Simulation summary

We ran DFT (LDA) on HfIr5Sn4 (P4/mmm) (remark: doubtful) and found that its DOS near E_F (about ±0.2 eV) is 0.649 states/eV per atom.
We ran HSE06+D3(BJ) on C7H3F2As (P21/m) and found that its calculated bandgap energy is 2.95 eV.
When C16H11IO (P1) is calculated with PBE0-1/3, the calculated smallest valence-to-conduction band gap at the same k-point is 4.181 eV.
When Au6InSb (Pmm2) is calculated with PET-MAD-S 1.6 (machine-learned potential) (remark: doubtful: it relaxed to a cell whose proportions differ from the given one's by over 8%; without LO-TO splitting), the top zone-centre optical mode is 132 1/cm.
We ran DFT (r2SCAN) on β-Ga2Se3 ([001] axis strained uniaxially by +1%) and found that its V/N is 25.3 Å3/atom. As measured, unstrained Ga2Se3 (Cc) has a volume of 24.56 Å³/atom (diffraction).
When face-centered cubic Pd is calculated with DFT (r2SCAN) (remark: doubtful), the DOS near E_F (about ±0.2 eV) is 2.161 states/eV per atom.
We ran hybrid DFT (HSE06) on AgCu2PS4 (I-42m) and found that its calculated smallest valence-to-conduction band gap at the same k-point is 2.632 eV.
We ran DFT-PBEsol on Na3GaTe4 (I-42m) and found that its V/N is 36.0 Å3/atom.
When CuAgAl2Te4 (P1) is calculated with PET-MAD-S 1.6 (machine-learned potential), the isotropic aggregate V_S is 1.814 km s⁻¹ and the Debye temperature from elastic constants is 196.8 K.
When CoNiW2P4 (P-3m1) (at 1.5 GPa) is calculated with DFT (LDA), the V/N is 12.8 Å3/atom.
When Nb6V5Ni (Immm) is calculated with DFT (LDA), the calculated bandgap energy is 0.00 eV.
We ran SOGGA on RhCo7 (Fm-3m) ((001)-plane biaxial strain: +1.5%) and found that its DOS near E_F (about ±0.2 eV) is 1.242 states/eV per atom, its degree of spin polarisation around E_F is -62.07 % and its largest local magnetic moment (spin contribution) is 1.800 Bohr magnetons.